DFT results

HgAg2GeSSe3 (#8) by PBEsol -> V/N 24.9 Å3/atom
AlGaBAs3 (#156), external pressure of 7.5 GPa by TM (remark: doubtful: the cell isn't fully relaxed) -> V/N 18.1 Å3/atom
InScY2N4 (#123) by r2SCAN -> V/N 13.5 Å3/atom
Al2GaPAs2 (#156), external pressure of 4 GPa by r2SCAN -> V/N 21.0 Å3/atom
HgZnS2 (Pna21) by PBEsol -> V/N 22.0 Å3/atom
Sn2Ir4Cu3 (#164) by HSE06 -> V/N 14.6 Å3/atom
SiSe2 (#72), external pressure of 6 GPa by SCAN+rVV10 -> V/N 22.5 Å3/atom
RhPdO2 (R-3m), -1% uniaxial strain along [11-20] by HSE06 -> V/N 11.8 Å3/atom
CdPbF6 (R-3), +3% biaxial strain in the (0001) plane by LDA -> V/N 14.3 Å3/atom
ZrAg2F6 (#162) by PBEsol -> V/N 15.6 Å3/atom
CeAgO (P4/nmm) by r2SCAN -> V/N 20.0 Å3/atom
MoB2 (#194) by r2SCAN-L -> V/N 9.2 Å3/atom; vs experiment: MoB2 (P6/mmm): volume = 8.27 Å³/atom (diffraction)
Sn8AuAg (#21) by BEEF-vdW -> V/N 27.4 Å3/atom
InCuSe2 (#156) by r2SCAN -> V/N 24.6 Å3/atom; vs experiment: InCuSe2 (I-42d): volume = 24.24 Å³/atom (diffraction)
CoAgSe2 (#12) by HSE06 -> V/N 20.1 Å3/atom
LuBiO4 (P2/c) by AM05 -> V/N 12.7 Å3/atom